DFT results

According to rVV10, TiMoSSe3 [P3m1, #156] (+1.6% biaxial strain in the (0001) plane, other dimensions held) (remark: without LO-TO splitting) has a highest phonon wavenumber at q = 0 (without LO–TO splitting) of 344 cm⁻¹.
According to HSE06, ScPtCuIn [F-43m] (remark: without LO-TO splitting) has a highest phonon wavenumber at q = 0 (without LO–TO splitting) of 228 cm⁻¹.
According to r2SCAN, wurtzite GaAs [P63mc, #186] (+3% biaxial strain in the (11-20) plane, other dimensions held) (remark: without LO-TO splitting) has a highest phonon wavenumber at q = 0 (without LO–TO splitting) of 252 cm⁻¹. Experimentally, GaAs (P63mc) has a highest zone-centre phonon of 267 cm⁻¹ (nanostructure, Raman scattering at room temperature).
At the HSE06 level, Ti4PtCu [P4/mmm] (remark: without LO-TO splitting) shows a highest phonon wavenumber at q = 0 (without LO–TO splitting) of 326 cm⁻¹.
At the PBEsol level, ordered In0.6Ga0.4As [R3m, #160] (+1.5% biaxial strain in the (0001) plane) (remark: without LO-TO splitting) shows a highest phonon wavenumber at q = 0 (without LO–TO splitting) of 249 cm⁻¹. Experiment gives unstrained In0.6Ga0.4As (alloy, F-43m) a highest zone-centre phonon of 255 cm⁻¹ (far-infrared reflectivity).
At the HSE06 level, ZrPtNiGa [P-6m2, #187] (remark: without LO-TO splitting) shows a highest phonon wavenumber at q = 0 (without LO–TO splitting) of 234 cm⁻¹.
According to vdW-DF3-opt1, ordered Mg0.5Zn0.5PbAs2 [I-4, #82] (+2.4% uniaxial strain along [100]) (remark: without LO-TO splitting) has a highest phonon wavenumber at q = 0 (without LO–TO splitting) of 295 cm⁻¹.
According to MACE-MPA-0 (machine-learned potential), Mn6ZnGaSn4 [P6/mmm, #191] (remark: without LO-TO splitting) has a highest phonon wavenumber at q = 0 (without LO–TO splitting) of 228 cm⁻¹.
According to HSE06, Eu2PdCuP2 [P-6m2] (remark: without LO-TO splitting) has a highest phonon wavenumber at q = 0 (without LO–TO splitting) of 317 cm⁻¹.
At the PET-MAD-S 1.6 (machine-learned potential) level, ordered PtSi0.75Ge0.25 [Pm, #6] (-3% uniaxial strain along [001]) (remark: without LO-TO splitting) shows a highest phonon wavenumber at q = 0 (without LO–TO splitting) of 385 cm⁻¹.
At the PBEsol level, Ta2MoO8 [Cmm2, #35] (on the lattice of V2MoO8) (remark: doubtful: two programs disagree under PBEsol; without LO-TO splitting) shows a highest phonon wavenumber at q = 0 (without LO–TO splitting) of 1083 cm⁻¹.
According to AM05, orthorhombic CrB (remark: without LO-TO splitting) has a highest phonon wavenumber at q = 0 (without LO–TO splitting) of 855 cm⁻¹.
At the r2SCAN level, CsNaZnO2 [C2/c, #15] (remark: without LO-TO splitting) shows a highest phonon wavenumber at q = 0 (without LO–TO splitting) of 507 cm⁻¹.
According to PBEsol, HgBe4Se4Te [Imm2, #44] (remark: without LO-TO splitting) has a highest phonon wavenumber at q = 0 (without LO–TO splitting) of 561 cm⁻¹.
At the PBEsol level, BaPtAlSn2 [Imm2, #44] (on the lattice of BaPtInSn2) (remark: without LO-TO splitting) shows a highest phonon wavenumber at q = 0 (without LO–TO splitting) of 205 cm⁻¹.
According to GFN1-xTB (tight binding), wurtzite BP (+0.75% biaxial strain in the (11-20) plane) (remark: without LO-TO splitting) has a highest phonon wavenumber at q = 0 (without LO–TO splitting) of 783 cm⁻¹. In the lab, unstrained BP (zinc blende, F-43m) shows a highest zone-centre phonon of 794 cm⁻¹ (300 K, Raman scattering).